Calculations on a Br atom occupying a Te lattice site in ordered CsNa0.5Li0.5Te [No. 115] (1-in-8 replacement) with HSE06 hybrid DFT yield a calculated widest gap in the density of states around EF of 2.713 eV and a calculated HOMO-LUMO energy gap ΔEHL of 0.000 eV.

With DFT (PBEsol), we obtain for a neutral Sc-on-Ir antisite in Sc2Fe3Ir [R-3m] (24-atom cell) a mean density of states in a window of roughly ±0.4 eV centred on EF of 0.889 states/eV per atom, a DOS spin polarization near EF of -4.56 %, a total spin magnetic moment of the cell of 16.43 μB and a largest single-site spin moment (m_max) of 1.817 μB.

Calculations on RhBr3 [No. 12] with PET-MAD-S 1.6+D3(BJ) (machine-learned potential) yield a volume per atom of 26.0 Å³/atom.

Calculations on a neutral vacancy on the Co sublattice (site 2 of 2) in MnCo3Al4 [No. 123] (32 atoms per supercell, pure elements as reference) with r2SCAN meta-GGA (remark: doubtful) yield a formation energy E_f of 1.39 eV.

With HISS, we obtain for a neutral Au vacancy in Ta2Ir2Au [P4/mbm] (30-atom cell) a mean density of states in a window of roughly ±0.4 eV centred on EF of 0.360 states/eV per atom.

Calculations on the (101) facet of UNiSb2 [No. 129] (7.7 Å slab) with r2SCAN meta-GGA (remark: doubtful) yield a work function Φ of 4.56 eV.

Calculations on a neutral vacancy on the Co sublattice (next to 6 Al, 6 Co and 2 Ge) in Co4Al3Ge [No. 47] (32 atoms per supercell, pure elements as reference) with DFT-LDA (remark: doubtful: it includes the strain energy of another functional's geometry) yield a formation energy E_f of 0.75 eV.

With r2SCAN meta-GGA, we obtain for a Bi atom occupying a Sn lattice site (site 1 of 2) in Pd12CuSn3 [No. 123] (1-in-6 replacement) a mean density of states in a window of roughly ±0.4 eV centred on EF of 0.635 states/eV per atom.

Calculations on Cd substituting for Ga (6-fold site) in alpha-Ga4GeO8 [C2/m] (1 in 8) with DFT (PBEsol) (remark: doubtful: the cell isn't fully relaxed) yield a total spin magnetic moment of the cell of 0.501 μB and a largest single-site spin moment (m_max) of 0.089 μB.

Calculations on Y substituting for Hf in HfO2 [Pca21] (25% Y) with BEEF-vdW yield a total spin magnetic moment of the cell of 1 μB and a largest single-site spin moment (m_max) of 0.243 μB.

Calculations on a Ge atom occupying an Al lattice site in LaZn2Al2 [No. 139] (1-in-10 replacement) with DFT (PBEsol) yield a mean density of states in a window of roughly ±0.4 eV centred on EF of 0.303 states/eV per atom.

With r2SCAN meta-GGA, we obtain for a Ni atom occupying a Bi lattice site in trirutile MgBi2O6 (1-in-8 replacement) a total spin magnetic moment of the cell of 1 μB and a largest single-site spin moment (m_max) of 0.171 μB.

Calculations on Sn substituting for Sc in Sc6MoO12 [R-3] (1 in 18) with PBEsol+DMFT yield a largest screened d-shell local moment in the paramagnetic phase of 0.877 μB and an instantaneous d-shell moment (maximum over sites) of 1.643 μB.

With r2SCAN meta-GGA, we obtain for Ti4VBi2 [I4/mcm] (remark: without LO-TO splitting) a highest optical phonon frequency at Γ of 365 cm⁻¹.

Calculations on ZrRh [No. 63] with HSE06 hybrid DFT yield a volume per atom of 17.9 Å³/atom. In the lab, ZrRh (Pm-3m) shows a volume of 17.89 Å³/atom (diffraction).

With DFT (PBEsol), we obtain for Rh3Si [No. 140] an E_form of -0.54 eV atom⁻¹.

Calculations on Ta substituting for Ti in HfTiSe3Te [P21/m] (1 in 4) with optB88-vdW (remark: doubtful: it includes the strain energy of another functional's geometry) yield a ΔE_sub of 1.12 eV.

Calculations on Rb4BeP2 [No. 166] with HSE06 hybrid DFT yield an E_form of -0.39 eV atom⁻¹.

With DFT (PBEsol), we obtain for Ni substituting for Cu (next to 8 Al and 3 Co) in IrCoCu2Al6 [P3m1] (25% Ni) a mean density of states in a window of roughly ±0.4 eV centred on EF of 0.349 states/eV per atom.

With DFT (PBEsol), we obtain for the (11-20) surface of RbGeVCl6 [P312] (13.0 Å film) an E_vac − E_VBM of 5.07 eV.

With HSE06 hybrid DFT, we obtain for Cr substituting for Ta in double perovskite Sr2AlTaO6 [Fm-3m] (1 in 4) a calculated HOMO-LUMO energy gap ΔEHL of 1.667 eV, a total spin magnetic moment of the cell of 1 μB and a largest single-site spin moment (m_max) of 1.138 μB.

With HISS, we obtain for Gd2OS2 [No. 14] a magnetization M of 2.80 μ_B/atom.

Calculations on Ta3WRu2 [Imma] with r2SCAN meta-GGA yield a volume per atom of 16.0 Å³/atom.

With MACE-MPA-0 (machine-learned potential), we obtain for a neutral Cu-on-Mo antisite defect (next to 12 Al) in Mo2CuAl9 [No. 149] (36 atoms per supercell, pure elements as reference) a formation energy E_f of 1.96 eV.